SCAN run on WTi3O8 [C2/m], +2.25% biaxial strain in the (010) plane finished: magnetic moment per atom = 0.14 Bohr magnetons per atom
PET-MAD-S 1.6 (machine-learned potential) run on rock salt SrSe, +1% (001) biaxial strain finished: strain energy = 2.099 meV per atom, half-trace of the in-plane stress tensor (compression negative) = 1.063 GPa
PET-OMat-S (machine-learned potential) run on beta-Hg [I4/mmm, No. 139] (remark: doubtful: it relaxed to a cell whose proportions differ from the given one's by over 8%) finished: elastic constant C44 = 2.15 GPa, VRH Poisson's ratio = 0.374, longitudinal acoustic velocity (polycrystalline average) = 0.736 km s⁻¹, transverse elastic wave velocity in the polycrystal = 0.330 km s⁻¹, Debye temperature (elastic) = 35.59 K [measured: Debye temperature = 93 K (β (tetragonal)); Hg (solid, R-3m): Poisson's ratio = 0.364 (83 K), longitudinal speed of sound = 1.7 km/s (solid, probably near melting point)]
LDA run on Nb1 O5 V1 [Pm, No. 6] (remark: doubtful) finished: conduction-band effective mass = 0.97 m_e
PET-MAD-S 1.6 (machine-learned potential) run on Cd1 Se4 Y2 [Fd-3m, No. 227], at 1.5 gigapascals finished: enthalpy with the P3m1 phase taken as zero = -394.3 meV per atom
GGA-PBE run on As1 Li3 [P6_3/mmc, No. 194] finished: V/N = 16.1 Å^3/atom [measured: volume = 16.27 Å³/atom (diffraction)]
PBE+U run on MgFe3Si2O8 [C2/m] finished: formation energy from the elements = -2.47 eV/atom
LDA run on ordered Ta0.5Nb0.5S2 [P-6m2, No. 187], +1.6% (0001) biaxial strain finished: calculated E_gap = 0.00 eV
HSE06 run on Ge3Si [P3m1] finished: calculated E_gap = 0.67 eV
r²SCAN run on Br2 Co1, nanosheet finished: conduction band minimum below the vacuum level = 5.21 eV
GGA-PBE run on ordered Rb3P0.5As0.5 [P-6m2, No. 187] finished: V/N = 43.6 Å^3/atom
PET-OMat-S (machine-learned potential) run on Al3 B1 N4 [P-43m, No. 215], +3.6% (001) biaxial strain finished: V/N = 9.7 Å^3/atom